DFT results

formula; space group; case; theory; remark; result; experimental value
AgC5N6H3; P21/c; -; r2SCAN; without LO-TO splitting; highest optical phonon frequency at Γ 3198 1/cm; -
Cu2PbSe2Te; Imm2, no. 44; -; PBEsol; -; heat of formation -0.1 eV/atom; -
CsK2I3; P-3m1; -; r2SCAN; -; effective mass of electrons 0.35 mₑ; -
Ru4Cu; Immm; +1.2% biaxial strain in the (001) plane; r2SCAN; -; "longest Ru bond length in the first coordination shell 2.737 Å; out-of-plane strain normal to (001) -0.869 %"; -
rutile magnesium difluoride; -; -3% biaxial strain in the (001) plane; r2SCAN+D3(BJ); -; cell volume per atom 10 Å³/atom; unstrained MgF2 (P42/mnm): volume = 10.73 Å³/atom (diffraction)
C8H16N2O8S2; P-1; -0.5% uniaxial strain along [001]; HISS; -; effective mass of electrons 3.66 mₑ; -
1T-TiS2; P-3m1; -2% uniaxial strain along [0001]; r2SCAN; doubtful: the gap is so narrow that the bands may be crossed or inverted; calculated lowest direct bandgap 0.570 eV; -
Ti8Ir; I4/mmm, no. 139; -; PET-MAD-S 1.6 (machine-learned potential); -; cell volume per atom 17 Å³/atom; -